Simulation summary

compound & symmetry & case & functional & remark & result & measured \\
\hline
LiPtGa2 & Fm-3m & - & MACE-MPA-0 (machine-learned potential) & - & lowest optical-branch frequency at the BZ center (negative for an imaginary mode) 119.2 1/cm & - \\
scandium indium aluminum nitride (Sc$_{4}$In$_{3}$AlN$_{8}$) & #6 & - & r2SCAN & - & lattice parameter along the a axis 5.534 Å; b 3.200 Å; length of lattice vector c 10.58 Å; volumetric mass density 5.964 g cm⁻³; mean nearest-neighbour distance 2.217 Å; conventional-cell β 99.89 ° & - \\
B1 PbTe & - & (001) plane strained biaxially by -2% & GW (G₀W₀@PBEsol) & - & theoretical lowest direct bandgap 0.937 eV & unstrained PbTe (rocksalt, Fm-3m): smallest direct gap 0.32 eV (300 K) \\
BaSnHf2O6 & P4/mmm & - & LAK & - & m$_{e}$* 0.68 m0 & - \\
NbMoO5 & Amm2 & +2.4% biaxial strain in the (001) plane, other dimensions held & PBEsol & doubtful & strain energy 25.24 meV atom⁻¹ & - \\
yttrium aluminum nitride (YAl$_{3}$N$_{4}$) & #221 & - & r2SCAN & - & B$_{0}$ 219 GPa & - \\
Pb$_{5}$SSe$_{2}$Te$_{2}$ & #160 & +2.4% biaxial (0001) strain at constant perpendicular cell length & PBEsol & - & hole effective mass m$_{h}$* harmonically averaged over directions 0.128 m0; strain energy 11.37 meV atom⁻¹; average in-plane stress (tensile positive) 2.461 GPa & - \\
As$_{2}$Se$_{3}$ & - & freestanding sheet & WC & - & ionization energy 5.1 eV & - \\
hafnium niobium titanium oxide (HfNbTi$_{2}$O$_{8}$) & #47 & - & MACE-MPA-0 (machine-learned potential) & - & B$_{0}$ 204 GPa & - \\
zinc-blende Sn$_{0.5}$Ge$_{0.5}$ & - & - & LDA & doubtful & electronic DOS in a window of about ±0.2 eV centered on the Fermi energy 0.036 states/eV per atom & - \\
FeCo$_{2}$Ni intermetallic & #123 & +2% [100] uniaxial strain, lateral dimensions fixed & PET-OMat-S (machine-learned potential) & - & strain energy 3.204 meV atom⁻¹; stress along the uniaxial loading direction (positive for tension) 4.582 GPa & - \\
BiSbTe3 & - & sheet, -0.75% uniaxial strain in its plane, at right angles to a shortest lattice vector & PBE+D4 & - & strain energy 0.325 meV atom⁻¹; σ$_{2D}$ (uniaxial, tensile positive) -0.418 N/m & - \\
hexagonal Pd$_{2}$Ge & - & (0001) plane strained biaxially by +3% & PET-OMAD-S (machine-learned potential) & - & strain energy 3.924 meV atom⁻¹; average in-plane stress (tensile positive) 1.509 GPa & - \\
LaBi$_{3}$ intermetallic & #221 & - & PBE & - & Hill-averaged Poisson ratio 0.407 & - \\
potassium lanthanum chromium oxide (KLaCrO$_{3}$) & #44 & - & r2SCAN & not the ground state & electronic DOS in a window of about ±0.2 eV centered on the Fermi energy 0.148 states/eV per atom; spin polarization P close to the Fermi level 28.26 %; maximum spin magnetic moment on a single atom 2.679 μ_B & - \\
FeCo2NiB2 & Cm & +1% biaxial strain in the (001) plane & PBE & - & out-of-plane strain ε$_{⊥}$ for the (001) orientation -1.062 % & - \\
iron cobalt lead silicide (Fe$_{2}$Co$_{4}$PbSi) & #166 & (0001) plane strained biaxially by +1% & PET-OMat-S (machine-learned potential) & - & strain energy 2.018 meV atom⁻¹; average in-plane stress (tensile positive) 2.542 GPa & - \\
InScO3 & P3m1 & - & MACE-MPA-0 (machine-learned potential) & - & volume per atom 12 Å³ per atom & - \\
zinc-blende InAs & #216 & +2% biaxial (001) strain at constant perpendicular cell length & GFN1-xTB (tight binding) & - & strain energy 7.385 meV atom⁻¹; average in-plane stress (tensile positive) 1.999 GPa & - \\
magnesium cadmium zinc sulfide (Mg$_{2}$CdZnS$_{4}$) & #156 & - & PBEsol & - & formation enthalpy -1.0 eV/atom & - \\
Nb$_{4}$CN$_{3}$ & #166 & strained +4.5% in shear between [0001] and [1$\bar{1}$00] & PBEsol & - & electronic DOS in a window of about ±0.2 eV centered on the Fermi energy 0.416 states/eV per atom; strain energy 13.34 meV atom⁻¹; tangential stress 8.544 GPa & - \\
SnSiSe4 & Fmm2 & - & MACE-MPA-0 (machine-learned potential) & - & B$_{0}$ 15 GPa & - \\
tantalum oxide (Ta$_{2}$O$_{5}$) & #25 & - & PBE & - & volume per atom 13 Å³ per atom & Ta2O5 (Pmmm): volume 12.73 Å³/atom (diffraction) \\
SnGeSi$_{4}$N$_{8}$ & #6 & +3% [001] uniaxial strain, lateral dimensions fixed & GFN1-xTB (tight binding) & - & strain energy 6.908 meV atom⁻¹; stress along the uniaxial loading direction (positive for tension) 6.232 GPa & - \\
barium platinum sulfide (BaPt$_{2}$S$_{3}$) & #92 & (001) plane strained biaxially by +1.6% & HSE06@PBE & - & theoretical E$_{g}$ 2.0 eV & - \\
tantalum vanadium selenide (Ta$_{3}$VSe$_{10}$) & #8 & (001) plane strained biaxially by +2% & PBEsol & - & lattice parameter along the a axis 12.54 Å; b 6.720 Å; length of lattice vector c 10.84 Å; volumetric mass density 5.724 g cm⁻³; mean nearest-neighbour distance 2.398 Å; shortest Se–X distance (X in the first shell) 2.321 Å & - \\
CaCdAsI & #25 & ε_[001] = +1%, uniaxial & PBEsol & - & maximum first-shell Cd–neighbour separation r$_{max}$ 2.540 Å; average transverse strain -0.405 % & - \\
Mn3CuZn4 & Im-3m & -1% biaxial strain in the (111) plane & PBE & - & magnetic moment per atom 0.0 μB per atom & - \\
high cristobalite (SiO$_{2}$) & - & ε_[111] = -2.4%, uniaxial & HSE06@PBE & - & theoretical lowest direct bandgap 7.128 eV & unstrained SiO2 (P42/mnm): optical gap 8.75 eV (single crystal, 290 K, optical absorption threshold) \\
Ga2AlPAs2 & C2 & +0.75% biaxial strain in the (001) plane & GFN1-xTB (tight binding) & - & strain energy 0.731 meV atom⁻¹; average in-plane stress (tensile positive) 0.656 GPa & - \\
indium selenide (InSe) & #194 & constrained to the InTe lattice & r2SCAN & - & electronic DOS in a window of about ±0.2 eV centered on the Fermi energy 0.438 states/eV per atom & - \\
scandium indium gallium oxide (ScInGa$_{2}$O$_{6}$) & #146 & - & PBEsol & doubtful & hole effective mass m$_{h}$* harmonically averaged over directions 1.937 m0 & - \\